Calculated properties

DFT (LDA) predicts that Ag4SnBi (No. 216) has a D(E) averaged from about 0.2 eV below to about 0.2 eV above E_F of 0.377 states/eV per atom.

DFT (r2SCAN) gives La2MnFeO6 (R-3) a volume of 11.8 A^3/atom.

DFT (r2SCAN) gives Mg2Al (No. 11) a D(E) averaged from about 0.2 eV below to about 0.2 eV above E_F of 0.417 states/eV per atom and an energy relative to the C2/c phase of 9.44 meV atom⁻¹.

HISS gives Ta8Pb (No. 139) a D(E) averaged from about 0.2 eV below to about 0.2 eV above E_F of 0.740 states/eV per atom.

DFT (r2SCAN) predicts that La4As2SSe2 (No. 12) (-1% axial strain in the [010] direction) has a lattice parameter a of 16.34 Å, a lattice constant b of 4.354 Å, a unit cell dimension c of 7.453 Å, a mass per unit volume of 5.731 g/cc, an average nearest-neighbor distance of 2.948 Å and a minimum first-shell distance around S of 2.830 Å.

DFT-PBEsol gives Ir3Pt4Cu (No. 123) a volume of 14.2 A^3/atom.

DFT-PBEsol gives Cs2CeCl6 (No. 164) a volume of 31.8 A^3/atom. Measurements on it find a volume of 32.48 Å³/atom (diffraction).

EAM (force field) predicts that Ta11W (No. 65) ((001) in-plane biaxial strain of +4.5%, no out-of-plane cell relaxation) has an energy difference ΔE with respect to the unstrained lattice of 90.91 meV atom⁻¹ and a direction-averaged in-plane stress σ_ip (positive for tension) of 16.60 GPa.

hybrid DFT (HSE06) predicts that BaGe4O9 (P321) (-1.6% biaxial strain in the (11-20) plane) has a theoretical lowest direct bandgap of 5.279 eV.

DD-r2SCANH predicts that Be2Mg5ZnS8 (No. 5) has a theoretical lowest direct bandgap of 5.166 eV.

DD-r2SCANH gives C12H8AgN5O3 (No. 5) (at 6 gigapascals) a theoretical lowest direct bandgap of 4.121 eV.

DFT (r2SCAN) predicts that K2Te5 (No. 12) has an effective mass of electrons of 0.16 m0.

PET-OMat-S (machine-learned potential) predicts that BaScRhO6 (P-31c) (-1% biaxial strain in the (0001) plane) has a volume of 15.8 A^3/atom.

DFT-PBEsol gives Ba5Ga6 (No. 187) a formation energy from the elements of -0.44 eV per atom.

DFT-PBEsol gives HfZr2Zn3 (No. 139) a volume of 17.6 A^3/atom.

DFT (r2SCAN) predicts that Nb4VC4 (No. 87) (at the lattice parameters of Nb4ZrC4) has a D(E) averaged from about 0.2 eV below to about 0.2 eV above E_F of 0.353 states/eV per atom, a spin polarization near the Fermi level of 13.21 % and a maximum atom-resolved spin moment of 1.614 μ_B.

DFT (r2SCAN) gives BaRhO6Br (No. 149) (at the lattice parameters of BaRhO6I) an arithmetic mean of the Voigt and Reuss shear moduli of 41.37 GPa, a Young's modulus (Voigt–Reuss–Hill average) of 105.6 GPa, a second-order elastic constant C11 of 173.6 GPa, a second-order elastic constant C12 of 68.12 GPa, a second-order elastic constant C13 of 35.44 GPa and a second-order elastic constant C33 of 111.4 GPa.

MEAM (force field) gives Ni7Cu2 (No. 162) (at 12 gigapascals) a volume of 10.5 A^3/atom.

DFT (r2SCAN) gives an isolated sheet of CrOCl (uniaxial strain of +1% in the sheet plane, transverse to the shortest primitive vector, no Poisson relaxation) a total magnetic moment per atom of 1.00 μB per atom.

DFT-PBEsol predicts that Zr5BSn3 (No. 193) has a volume of 19.9 A^3/atom.

DFT-PBEsol gives MgZnSn2As4 (No. 39) a volume of 26.4 A^3/atom.

DFT (LDA) gives Ir5Al (P4/mmm) (remark: without LO-TO splitting) a highest-frequency Γ mode without LO–TO splitting of 339 cm-1.

HSE06+BSE predicts that CsNaBr2 (P4/nmm) has a BSE refractive index at 589 nm of 1.830.

MACE-MPA-0 (machine-learned potential) predicts that Cd2Mg2SeTe3 (No. 156) has an arithmetic mean of the Voigt and Reuss shear moduli of 12.19 GPa, a Young's modulus (Voigt–Reuss–Hill average) of 32.78 GPa, a second-order elastic constant C11 of 53.37 GPa, a second-order elastic constant C12 of 29.13 GPa, a second-order elastic constant C13 of 23.31 GPa and a second-order elastic constant C33 of 58.71 GPa.